formula & symmetry & system & method & remark & result & measured \\
\hline
PbTiS$_{2}$Se$_{2}$ & P3m1 & +1.5% (0001) biaxial strain & DFT-LDA & - & density of states within about 0.2 eV of the Fermi level 0.297 states/eV per atom & - \\
hexagonal close-packed Ti & - & - & DFT (PBEsol) & - & density of states within about 0.2 eV of the Fermi level 1.056 states/eV per atom; Drude plasma energy (mean over directions) 3.939 eV; Drude plasma energy (in the basal plane) 3.895 eV; Drude plasma energy (along c) 4.024 eV; resistivity times mean free path, ρλ (mean over directions) 11.38 10⁻¹⁶ Ω m²; resistivity times mean free path, ρλ (in the basal plane) 12.46 10⁻¹⁶ Ω m² & plasma energy = 2.52 eV (Drude fit by eye to infrared optical constants) \\
W$_{2}$NaS$_{4}$ & P2/m & - & DFT (PBEsol) & - & density of states within about 0.2 eV of the Fermi level 0.600 states/eV per atom & - \\
Si3Ge2Sn & P3m1 & +0.5% uniaxial strain along [0001] & DFT (PBE) & - & density of states within about 0.2 eV of the Fermi level 0.072 states/eV per atom; energy relative to the unstrained cell 0.254 meV/atom; uniaxial stress, positive in tension 0.659 GPa & - \\
MoReS4 & Cm & - & DFT (PBE) & - & density of states within about 0.2 eV of the Fermi level 0.440 states/eV per atom & - \\
VLaLiAs$_{2}$ & Pmmm & +3.6% (100) biaxial strain, out-of-plane dimension fixed & DFT (PBEsol) & - & density of states within about 0.2 eV of the Fermi level 0.692 states/eV per atom; spin polarisation near the Fermi level 26.55 %; largest spin moment on one atom 1.866 μB; mean in-plane stress, positive in tension 4.751 GPa & - \\
Sn$_{2}$Cu$_{3}$Ni$_{3}$ & Amm2 & -4.5% (001) biaxial strain & rSCAN & - & density of states within about 0.2 eV of the Fermi level 0.523 states/eV per atom & - \\
Fe$_{2}$LaGe$_{2}$ & I4/mmm & - & DFT (PBEsol) & - & density of states within about 0.2 eV of the Fermi level 0.768 states/eV per atom & - \\
CdPbSe$_{2}$ & P4/mmm & under 1.5 GPa & SCAN & - & density of states within about 0.2 eV of the Fermi level 0.131 states/eV per atom & - \\
WSbBr & P-6m2 & on the lattice of WAsBr & PBE+D3(BJ) & - & density of states within about 0.2 eV of the Fermi level 0.700 states/eV per atom & - \\
CdTe & P6$_{3}$/mmc & - & MS2 & - & density of states within about 0.2 eV of the Fermi level 0.186 states/eV per atom; mean Fermi velocity 4.386 10⁵ m/s & - \\
Nb$_{2}$FeLiO$_{6}$ & Pmm2 & under 8 GPa & WC & - & density of states within about 0.2 eV of the Fermi level 0.395 states/eV per atom; spin polarisation near the Fermi level -82.75 %; largest spin moment on one atom 3.324 μB & - \\
La2AgZnSb4 & P-4m2 & - & DFT-LDA & - & density of states within about 0.2 eV of the Fermi level 0.196 states/eV per atom & - \\
WNb$_{2}$Ta$_{2}$B$_{5}$ & R$\bar{3}$m & constrained to the Ta$_{2}$Nb$_{2}$WC$_{5}$ lattice & DFT (PBEsol) & - & density of states within about 0.2 eV of the Fermi level 0.232 states/eV per atom & - \\
Au$_{3}$Fe & Pm$\bar{3}$m & - & WC & not the ground state & density of states within about 0.2 eV of the Fermi level 1.409 states/eV per atom; spin polarisation near the Fermi level -79.71 %; shear modulus (Hill average) 9.06 GPa; Young's modulus (Hill average) 26.72 GPa; elastic constant C11 180.2 GPa; elastic constant C12 169.6 GPa & - \\
SnTiSe$_{4}$ & - & atomically thin sheet & r2SCAN meta-GGA & - & density of states within about 0.2 eV of the Fermi level 0.191 states/eV per atom & - \\